Calculated properties

crystal & symmetry & functional & remark & result & measured \\
\hline
F$_{5}$Nb & C2/m & r2SCAN0 & - & lattice parameter a 9.606 Å; cell length b 14.416 Å; cell length c 5.026 Å; beta 97.44 degrees & a = 9.486, b = 14.297, c = 4.989 Å (single crystal, 100 K, single-crystal XRD, on the paper's own axes) \\
cubic perovskite F$_{3}$KMn & - & r2SCAN0 & - & lattice parameter a 4.165 Å & a = 4.186 Å \\
orthorhombic perovskite ScSmO3 & - & HSEsol & 4f levels left out & theoretical minimum direct band gap 6.26 eV & ScSmO3 (Pnma): optical gap 5.55 eV (from extrapolating the direct absorption edge, at an unstated temperature, by spectroscopic ellipsometry, on a film) \\
A-type Ce$_{2}$O$_{3}$ & - & B3LYP & - & theoretical minimum direct band gap 3.34 eV & band gap 2.4 eV \\